First-principles data

AgZnAsO4 in I-4, +0.75% biaxial strain in the (001) plane
functional: HISS
theoretical Eg: 3.7 eV

lithium oxide (LiO) in Pnma
functional: HSE
theoretical Eg: 4.3 eV
experiment: LiO (P63/mmc): optical gap = 3.0 eV (powder, 295 K, UV/Vis diffuse reflectance)

intermetallic Sc3Zr in P-6m2
functional: GGA-PBEsol
theoretical Eg: 0.0 eV

rhombohedral BaTiO3, -0.8% strain applied along the [1-100] axis
functional: HSE
theoretical Eg: 3.7 eV
experiment: BaTiO3 (perovskite): band gap = 3.2 eV (approximate, undoped)

Cd3HgSe4 in P3m1, on the lattice of Cd3HgS4
functional: RS-DDH
theoretical Eg: 1.2 eV

K2Na2Cu4Te3Se in Cm
functional: HSE
theoretical Eg: 1.2 eV

Ba2AgCuTe2F2 in P-4m2, under an applied pressure of 4 GPa
functional: HSE
theoretical Eg: 2.3 eV

NiCu2In in P4/mmm
functional: PBEsol+SOC
theoretical Eg: 0.0 eV